DFT results

Rh3Cu2Sb [#164] | r²SCAN (remark: −1.94 eV on another face) | E_ads(S) from r2SCAN -2.26 eV
La2Ce2O7 [Fd-3m] | derived from HSE06, and from the study of doping limits (r2SCAN, against HSE06's band edges) | width of the Fermi-level window between the doping limits 1.58 eV
Lu16Cu15NbO48 [#2] | r2SCAN+U | ρ_calc 8.77 g/cm3 | energy relative to competing phases 82 meV per atom
VSe5(01-1) [#2] | r2SCAN+rVV10 | surface energy γ 0.17 J m-2
K2MgMoO2(PO4)2 [#1] | HSE | computed minimum direct band gap 3.81 eV
NaBiTe2 [#166], without spin polarization | r²SCAN | ρ_calc 6.13 g/cm3 | crystal binding energy relative to isolated atoms 2.62 eV/atom
ordered Sn0.5Ge0.5O2 [#65] | HSE | computed minimum direct band gap 2.97 eV | computed band gap with SOC 2.97 eV
Cu2GaAlO4 [#164], neutral missing O atom | r2SCAN with the RPA's correction | RPA-corrected E_f(V_O) 5.14 eV
Sb3Te2 [R-3m], (01-15) surface | r2SCAN+rVV10 | surface energy γ 0.38 J m-2
Nb8WMo7O32 [Fmm2] | r2SCAN+U | ρ_calc 6.11 g/cm3 | energy relative to competing phases 18 meV per atom | N(EF) 0.12 per eV per atom
ordered GeSe0.25S0.75 [#2] | r2SCAN+D4 | B0 27 GPa
chalcopyrite AgGaSe2(110) | r²SCAN (remark: on (110), C next to Ga, H to Ga and Se) | kinetic barrier to dissociation of surface-bound CH4 with the r2SCAN meta-GGA 1.85 eV | r2SCAN E_act for surface dissociation of CH4 (gas-phase initial state) 1.764 eV | transition-state (TS) energy for CH4 splitting at the r2SCAN level 1.76 eV
Ba8La15RhO32(10-11) [#166] | r²SCAN | surface energy γ 0.79 J m-2
K3Na2AuP2 [P63/mmc] | r2SCAN+rVV10 | computed bandgap 0.95 eV
Ba2Cu2ZrSe5 [#12] | r²SCAN | ρ_calc 5.86 g/cm3 | energy relative to competing phases -11 meV per atom | crystal binding energy relative to isolated atoms 4.54 eV/atom
UAl4(103) [#74] | r²SCAN | electron work function 3.93 eV
BeRe2O8 [P-3m1] | r²SCAN | ρ_calc 5.46 g/cm3 | energy relative to competing phases 27 meV per atom | crystal binding energy relative to isolated atoms 5.64 eV/atom
K2NaGaAs2 [#72] | HSE | computed minimum direct band gap 1.70 eV
La3BiO6 [Ibca] | r²SCAN | shear modulus G 34 GPa | elastic modulus (E) 94 GPa
Pd6PtIn [#12] | r²SCAN | ΔHf -0.26 eV/atom
wurtzite SiC, Au-for-Si substitution | the study of a defect (r2SCAN, against HSE06's band edges) | defect formation energy E_f (EF at midgap, most favorable chemical potentials) 6.14 eV
Cs2ZnF4 [#139] | a hybrid's calculation of manganese's light (HSE06 ΔSCF on r2SCAN+U's structure, scaled to measurement) | emission energy Eem of Mn²⁺ 2.109 eV
RuIrO4 [#65] | r²SCAN | shear modulus G 108 GPa | elastic modulus (E) 288 GPa
PrPd2Cu3 [#44] | r²SCAN | ΔHf -0.38 eV/atom